Calculated properties

Crystal & Symmetry & Theory & Remark & Result & experiment \\
\hline
calcium palladium indium germanide Ca$_{2}$Pd$_{4}$InGe & #31 & r²SCAN & - & net magnetic moment 0.0 μB per atom & - \\
Ag2 C2 O6 Sr1 & #166 & r²SCAN & - & net magnetic moment 0.0 μB per atom & - \\
VPO$_{4}$·H$_{2}$O & #15 & a test of r²SCAN+rVV10's magnetic order (no splitting calculated) & - & mean altermagnetic splitting in HSE06 0.000 eV & - \\
nickel(II) chromite & #74 & r²SCAN+U & the magnetic order is undecided & largest atomic moment 2.43 μB; magnetisation 0.16 T; lead of parallel spins over the best other order -50 meV per magnetic atom & NiCr2O4 (Fddd): ordered moment = 1.83 μB (for Ni, 2 K, neutron powder diffraction); NiCr2O4 (spinel, Fd-3m): saturation moment per atom = 0.0471 μB \\
anti-Ruddlesden-Popper Ca$_{4}$Sb$_{2}$O & #139 & r²SCAN+rVV10 & - & density 3.95 g/cm³; energy above competing phases -74 meV/atom; cohesive energy 4.35 eV/atom & - \\
cerussite (lead(II) carbonate) & #62 & PBE & - & formation energy -1.4 eV per atom & formation enthalpy = -699.1 kJ/mol (orthorhombic, 298 K) \\
MnPtBe2 & Fm-3m & PBE & - & largest atomic moment 2.95 μB; magnetisation 0.82 T; size of the spin polarisation at Fermi level 27 %; lead of parallel spins over the best other order 61 meV per magnetic atom & - \\
Cs2InH3 & P63mc & r²SCAN & - & volume 29 Å³ per atom & - \\
intermetallic U$_{3}$Pd$_{2}$Ga$_{9}$ & #71 & r²SCAN & - & volume 19 Å³ per atom & - \\
niobium manganese arsenide NbMnAs & #189 & r²SCAN & - & density 8.14 g/cm³; energy above competing phases 9 meV/atom; cohesive energy 4.70 eV/atom; states at Fermi level 0.47 per eV per atom & - \\
Ca6PtI10 & P-1 & HSE06 & - & calculated least direct gap 3.16 eV & - \\
Co3 Li7 O10 & #12 & r²SCAN+U & - & density 3.98 g/cm³; energy above competing phases 71 meV/atom & - \\